Formula & Space group & System & Method & Remark & Volume per atom [Å3/atom] & measured \\
\hline
NiAgIn$_{4}$ & #123 & - & r2SCAN meta-GGA & - & 21.6 & - \\
In$_{3}$AsSb$_{2}$ & #119 & - & OFR2 & - & 32.2 & - \\
MgZr$_{3}$Ir$_{2}$NiAl$_{2}$ & #38 & - & r2SCAN meta-GGA & - & 17.2 & - \\
HfAu & #51 & - & DFT (PBEsol) & - & 18.7 & - \\
ordered LaCo$_{4}$Al$_{0.5}$Ga$_{0.5}$ & #71 & - & HSE06 hybrid DFT & - & 16.7 & - \\
PtTe$_{2}$ & #164 & - & vdW-DF3-opt2 & - & 25.1 & volume = 24.43 Å³/atom (diffraction) \\
MgZn2In2Se6 & P1 & -1% biaxial strain in the (100) plane & HSE06 hybrid DFT & - & 26.5 & - \\
Nb$_{3}$Co$_{2}$In$_{3}$ & #189 & - & DFT-LDA & doubtful & 16.3 & - \\
Mg2CdBN3 & P63/mmc & - & PET-OMat-S (machine-learned potential) & - & 14.0 & - \\
fluorite CdF$_{2}$ & #225 & -1.5% uniaxial strain along [111] & r2SCAN meta-GGA & - & 13.1 & unstrained CdF2 (Fm-3m): volume = 13.03 Å³/atom (diffraction) \\
ThCdNAs & #166 & +1.5% uniaxial strain along [11-20] & revPBE0+SOC & - & 21.2 & - \\
MgCdZnS3 & P3m1 & -1.2% biaxial strain in the (0001) plane & DFT (PBEsol) & - & 21.8 & - \\
half-Heusler TiIrAs & - & - & SCAN+rVV10 & - & 16.7 & - \\
Ba$_{2}$OsH$_{6}$ & #225 & - & DFT (PBEsol) & - & 14.0 & - \\
Zn5Se3Te2 & Imm2 & - & DFT (PBEsol) & - & 24.5 & - \\
KAgC2 & P4/mmm & - & mBEEF & - & 24.6 & - \\
HfZrTiTeS5 & P1 & - & rVV10 & - & 23.7 & - \\
Nb3C2 & R-3c & - & r2SCAN meta-GGA & - & 13.0 & - \\
ordered Sn$_{1.5}$Si$_{1.5}$Pb & #156 & - & PET-MAD-S 1.6+D3(BJ) (machine-learned potential) & - & 30.4 & - \\
Sn3AsO4F3 & R3 & - & WC & - & 17.2 & - \\
ordered In$_{0.6}$Ga$_{0.4}$P$_{0.4}$Sb$_{0.6}$ & #5 & -0.8% biaxial strain in the (010) plane & r2SCAN+D3(BJ) & - & 27.9 & - \\
La$_{2}$AgSi & #47 & - & DFT (PBEsol) & - & 25.1 & - \\
BeCdZn$_{2}$Te$_{4}$ & #160 & - & DFT (PBEsol) & - & 27.9 & - \\
PtCuAg$_{2}$ & #99 & - & EAM (force field) & doubtful: it relaxed to a cell whose proportions differ from the given one's by over 8% & 15.0 & - \\